DFT results

compound, space group, method, volume [Å³/atom], experiment
Ac2RuIn, Pmmn, DFT (r2SCAN), 31.2, -
anticotunnite Mg2Si, -, DFT (r2SCAN), 19.6, Mg2Si (Fm-3m): volume 21.34 Å³/atom (diffraction)